Simulation summary

Crystal  Space group  Case  Theory  Remark  Result  expt.
ordered MgHf0.5Zr0.5N2  P2/m  -  DFT-PBEsol  doubtful  mean clamped-ion dielectric constant 8.548; n_∞ (orientational average) 2.924  -
Li2GeO3  Cmc21  cell parameters taken from Li2SiO3  hybrid DFT (HSE06)  -  calculated energy gap 5.87 eV  unstrained Li2GeO3 (Cmc21): optical gap = 6.0 eV
LaAu2Ge2  I4/mmm  -  DFT (r2SCAN)  -  cell volume per atom 20.9 Å³/atom  -
YIn2Al  P4/mmm  -  vdW-DF2  without LO-TO splitting  maximum zone-center phonon frequency (no LO-TO splitting) 173 1/cm  -
Ti3GaC  Cmcm  -  HSE12  -  cell volume per atom 13.8 Å³/atom  -
RhCu3  Pmmm  -  PET-OMat-S (machine-learned potential)  without LO-TO splitting  maximum zone-center phonon frequency (no LO-TO splitting) 246 1/cm  -
NaMgAs  P-6m2  -  DFT (r2SCAN)  -  cell volume per atom 25.8 Å³/atom  NaMgAs (P4/nmm): volume = 23.18 Å³/atom (diffraction)
RuSbS  P21/c  -  DFT-PBEsol  -  compression modulus 151 GPa  -